First-principles data

Crystal	Space group	System	Theory	V/N [Å3/atom]	experiment
α-Sn	Fd-3m	at 3 GPa	GFN1-xTB (tight binding)	33	Sn (Fd-3m) at ambient pressure: volume 34.19 Å³/atom (diffraction)
wurtzite InN	P63mc	-	PW91	16	volume 15.39 Å³/atom (diffraction)
InGa$_{2}$P$_{3}$	Cc, No. 9	-	LDA	21	-
W$_{2}$MoO$_{9}$	Cmmm, No. 65	biaxially strained by +1% in the (010) plane	PBEsol	15	-